Simulation summary

1. CsCl-type RuHf, -1% biaxial strain in the (110) plane: PBEsol (remark: without LO-TO splitting) maximum zone-center phonon frequency (no LO-TO splitting) 180 cm⁻¹
2. ScGa5Al2O12 in R3: MACE-MPA-0 (machine-learned potential) (remark: without LO-TO splitting) maximum zone-center phonon frequency (no LO-TO splitting) 684 cm⁻¹
3. Zn3CdSO3 in Pm, +0.75% biaxial strain in the (001) plane: PET-OMat-S (machine-learned potential) (remark: without LO-TO splitting) maximum zone-center phonon frequency (no LO-TO splitting) 508 cm⁻¹
4. ordered Ga0.5Al0.5Sb in P3m1, -4.5% biaxial strain in the (11-20) plane, other dimensions held: LDA (remark: without LO-TO splitting) maximum zone-center phonon frequency (no LO-TO splitting) 366 cm⁻¹
5. Pb5Cl2Br8 in P4/n, on the lattice of Ba5Cl2Br8: PET-MAD-S 1.6 (machine-learned potential) (remark: without LO-TO splitting) maximum zone-center phonon frequency (no LO-TO splitting) 151 cm⁻¹
6. Sc2AlN3 in P-3m1, -0.8% uniaxial strain along [0001]: PBEsol (remark: without LO-TO splitting) maximum zone-center phonon frequency (no LO-TO splitting) 701 cm⁻¹
7. ordered Cd0.5Hg0.5S in P-4m2, -2% uniaxial strain along [110]: PBEsol (remark: without LO-TO splitting) maximum zone-center phonon frequency (no LO-TO splitting) 281 cm⁻¹
8. ThSi in P6_3/mmc: PET-OMat-S (machine-learned potential) (remark: without LO-TO splitting) maximum zone-center phonon frequency (no LO-TO splitting) 250 cm⁻¹
9. B2 RuTi, at 6 GPa: PBE (remark: without LO-TO splitting) maximum zone-center phonon frequency (no LO-TO splitting) 232 cm⁻¹
10. Ni5PtFe2 in Pmm2: PET-OMat-S (machine-learned potential) (remark: without LO-TO splitting) maximum zone-center phonon frequency (no LO-TO splitting) 270 cm⁻¹
11. Sb2Te3 in R-3m, +4.5% uniaxial strain along [11-20]: PBE+D3 (remark: without LO-TO splitting) maximum zone-center phonon frequency (no LO-TO splitting) 162 cm⁻¹; vs experiment: unstrained Sb2Te3 (R-3m): highest zone-centre phonon = 166.4 cm⁻¹ (Raman)
12. FeRuTe2Se2 in P2/m, +1.5% biaxial strain in the (100) plane: r2SCAN (remark: doubtful; without LO-TO splitting) maximum zone-center phonon frequency (no LO-TO splitting) 285 cm⁻¹
13. L10 NiZn in P4/mmm: PBEsol (remark: without LO-TO splitting) maximum zone-center phonon frequency (no LO-TO splitting) 278 cm⁻¹
14. Al2GaAs3 in P3m1, +1.6% uniaxial strain along [1-100]: PBEsol (remark: without LO-TO splitting) maximum zone-center phonon frequency (no LO-TO splitting) 367 cm⁻¹
15. ordered Ge0.625Si0.375 in P3m1, -1.2% uniaxial strain along [0001]: GFN1-xTB (tight binding) (remark: without LO-TO splitting) maximum zone-center phonon frequency (no LO-TO splitting) 432 cm⁻¹
16. InScYN3 in Cm: PET-OMat-S (machine-learned potential) (remark: without LO-TO splitting) maximum zone-center phonon frequency (no LO-TO splitting) 597 cm⁻¹
17. IrAg6Co5 in P3m1: PET-OMat-S (machine-learned potential) (remark: without LO-TO splitting) maximum zone-center phonon frequency (no LO-TO splitting) 263 cm⁻¹
18. α-NiS: PET-OMat-S (machine-learned potential) (remark: without LO-TO splitting) maximum zone-center phonon frequency (no LO-TO splitting) 256 cm⁻¹; vs experiment: NiS (R3m): highest zone-centre phonon = 370 cm⁻¹ (Raman)
19. ScAlN2 in P3m1: PBEsol (remark: without LO-TO splitting) maximum zone-center phonon frequency (no LO-TO splitting) 662 cm⁻¹
20. hcp Pd, +2% biaxial strain in the (10-10) plane, other dimensions held: r2SCAN (remark: without LO-TO splitting) maximum zone-center phonon frequency (no LO-TO splitting) 187 cm⁻¹
21. rock-salt CeN: PBEsol (remark: without LO-TO splitting) maximum zone-center phonon frequency (no LO-TO splitting) 315 cm⁻¹
22. D022 Al3Ta in I4/mmm, -2% uniaxial strain along [110]: PET-OMat-S (machine-learned potential) (remark: without LO-TO splitting) maximum zone-center phonon frequency (no LO-TO splitting) 381 cm⁻¹
23. MoAl2 in Fm-3m: PBE (remark: without LO-TO splitting) maximum zone-center phonon frequency (no LO-TO splitting) 271 cm⁻¹
24. BiTlS2 in R-3m, -2.4% uniaxial strain along [11-20]: PET-OMat-S (machine-learned potential) (remark: without LO-TO splitting) maximum zone-center phonon frequency (no LO-TO splitting) 239 cm⁻¹